formula; symmetry; case; method; remark; result; lab value
lead manganese titanium oxide (PbMn2Ti3O12); P-42_1m; -; r2SCAN+U; -; formation enthalpy -2.4 eV atom⁻¹; -
TlIn5GaO9F3; P1; -; HSE06 hybrid DFT; -; "calculated minimum direct band gap 2.54 eV; calculated E_gap with SO coupling 2.39 eV"; -
barite (barium sulphate); -; -; DFT (PBEsol); -; formation enthalpy -2.4 eV atom⁻¹; formation enthalpy -1465 kJ/mol (barite, 298 K)
K12Cd6Te11; P1; -; r2SCAN meta-GGA; -; "modulus of rigidity 7 GPa; Young's modulus E 17 GPa"; -
Cu2ZnSiTeSe3; Cm; Pd-on-Cu substitution (Pd_Cu); the study of a defect (r2SCAN, along one configuration coordinate); -; "FWHM of the defect emission band at 300 K 0.32 eV; defect Huang-Rhys factor S 44.8"; -
Ta8W8PtC8N7; P-6m2; -; r2SCAN meta-GGA; -; formation enthalpy -0.7 eV atom⁻¹; -
LiGeVO4; Imma; -; r2SCAN+U; -; formation enthalpy -2.3 eV atom⁻¹; -
CoAl2O4; Fd-3m; -; r2SCANh; -; volume 9 Å3/atom; -
LuInZr2N2; P63/mmc; (10-10) surface; r2SCAN meta-GGA; -; specific surface energy 1.5 J m-2; -
orthorhombic indium(II) sulfide; Pnnm; -; HSEsol; -; formation enthalpy -0.6 eV atom⁻¹; formation enthalpy -138.1 kJ/mol (298.15 K)
CdSn2O2(PO4)2; P2_1/c; -; r2SCAN+rVV10; -; calculated E_gap 3.2 eV; -
lutetium protactinium oxide (LuPaO4); C2/m; -; r2SCAN meta-GGA; -; "modulus of rigidity 92 GPa; Young's modulus E 240 GPa"; -
SrLu5Al5SiO18; P2_1; -; r2SCAN meta-GGA; -; "D_calc 7.86 g/cm3; E_compound − E_competing phases 64 meV per atom; cohesive energy of the solid 6.74 eV atom⁻¹"; -
alpha-cobalt(II) metavanadate; C2/m; -; r2SCAN+U; -; "maximum local magnetic moment 2.57 μB; saturation magnetic polarisation Js 0.00 T; lowest energy among non-FM spin configurations, referenced to FM -1 meV per magnetic atom"; ordered moment 4.77 μB (for Co, including a large orbital part, at 4 K, by neutron diffraction, on a powder), saturation moment per atom 0.5 μB (powder, in a saturating field, 2 K, SQUID-VSM)
potassium scandium zirconium sulfide (K3Sc7Zr3S15); Cm; (001) slab; DFT (PBEsol); -; specific surface energy 0.3 J m-2; -
samarium rhenium oxide (Sm3Re2O9); P-1; -; HSE06 hybrid DFT; 4f levels left out; "calculated minimum direct band gap 1.27 eV; calculated E_gap with SO coupling 1.07 eV"; -
Ba2PdI2; P-3m1; neutral I vacancy, I-rich; r2SCAN+rVV10; -; ΔEf 2.9 eV; -
SnNbO3F; P2_1/c; (100) slab; r2SCAN+rVV10; -; E_vac − E_VBM 6.5 eV; -
palladium silver fluoride (PdAg2F); R3m; -; r2SCAN meta-GGA; -; volume 15 Å3/atom; -
strontium copper cadmium oxide (Sr7Cu24CdO32); Cmmm; -; r2SCAN+U; -; "D_calc 5.48 g/cm3; E_compound − E_competing phases 37 meV per atom"; -
Ac3BiO; Pm-3m; (210) surface; r2SCAN+rVV10; perhaps lowered by a distortion; specific surface energy 0.7 J m-2; -
silver mercury tin sulfide (Ag2HgSnS4); I-42m; (001) slab; r2SCAN meta-GGA; -; E_vac − E_VBM 5.5 eV; -
lanthanum niobium oxide (La3Nb8O24); C2/m; (20-1) slab; r2SCAN meta-GGA; -; specific surface energy 1.1 J m-2; -
Cu3Sn; Pm-3m; -; r2SCAN meta-GGA; -; formation enthalpy 0.1 eV atom⁻¹; Cu3Sn (phase not stated): formation enthalpy -8 kcal/mol